With HSE03, we obtain for Hg2MgS2Se (I-4m2) a calculated band-gap energy of 0.96 eV.
Calculations on a neutral Ga vacancy in AlGaP2 (P-4m2) (32-atom cell) with DFT-PBE (remark: doubtful: the moment doesn't fit the electron count, so bands are partly filled on this k-mesh) yield a total magnetic moment per cell of 1.889 μ_B and a maximum spin magnetic moment on a single atom of 0.372 μ_B.
Calculations on AgGaMg2S4 (Pmn21) with DFT (r2SCAN) yield a CBM effective mass of 0.24 m_e.
Calculations on a (11-20)-oriented surface of AlInPSb (P3m1) (4.3 Å film) with DFT-PBE yield a γ_surf of 0.40 J m-2.
Calculations on Rh2S3 (R-3c) with HSEsol yield a calculated minimum direct band gap of 1.395 eV. Experimentally, Rh2S3 (Pbcn) has a band gap of 0.8 eV (300 K, thermal activation).
Calculations on the (11-20) surface of Ga4C3 (R-3m) (8.4 Å film) with PET-OMAD-S (machine-learned potential) yield a γ_surf of 1.50 J m-2.
With HSE06@PBE, we obtain for a (100)-oriented surface of ordered Cd0.5Zn0.5O (Pmn21) (8.5 Å film) an electron affinity of 4.90 eV.
Calculations on a (11-20)-oriented surface of AsCd2Cl (P3m1) (9.0 Å film) with DFT (LDA) yield an electron affinity of 4.76 eV.
With LAK, we obtain for the (001) surface of KSbS2 (C2/c) (5.8 Å film) (remark: doubtful: it includes the strain energy of another functional's geometry) a γ_surf of 0.15 J m-2.
Calculations on a Fe atom occupying a Mn lattice site (Fe_Mn) in AlB2Mn2 MAB phase (1 in 10) with DFT-PBEsol yield an a-axis length of 2.872 Å, a lattice constant b of 10.99 Å, a c of 2.804 Å, a doped-site bond distance d_avg, averaged over the 6 nearest neighbours of 2.117 Å and a volumetric strain based on volume per atom of 0.311 %.
With PW91, we obtain for a (101)-oriented surface of CuO (P42/mmc) (5.1 Å film) an electronic density of states near the Fermi level (within about 0.2 eV) of 0.723 states/eV per atom.
With DFT-PBE, we obtain for a (10-10)-oriented surface of wurtzite CdSe (3.7 Å film) an electron affinity of 3.78 eV. When CdSe (wurtzite, P63mc) is measured, the electron affinity is 4.95 eV (300 K).
Calculations on Ga2InN6Sc3 (P3m1) with DFT-PBEsol yield a calculated density of 4.885 g/cm^3, an average nearest-neighbour interatomic distance of 2.021 Å, an a-axis length of 3.410 Å, a c of 15.98 Å, an average distance from In to its 4 nearest neighbors of 2.127 Å and an average distance from Ga to its 4 nearest neighbors of 2.015 Å.
With DFT-PBEsol, we obtain for a (010)-oriented surface of SSn (Pnma) (6.0 Å film) an average nearest-neighbour interatomic distance of 2.494 Å, a slab thickness between the outermost nuclei of 3.693 Å and a shortest interatomic distance of 2.421 Å.
Calculations on a Zr atom occupying a Sc lattice site (Zr_Sc) (site 1 of 2) in N5Sc3Y2 (C2/m) (1 in 9) with DFT-PBEsol yield an a-axis length of 10.87 Å, a lattice constant b of 3.280 Å, a c of 8.049 Å, a doped-site bond distance d_avg, averaged over the 6 nearest neighbours of 2.260 Å and a volumetric strain based on volume per atom of -0.021 %.
With DFT-PBE, we obtain for ordered W0.5Mo0.5Al5 (P312) an a-axis length of 4.915 Å and a c of 8.890 Å.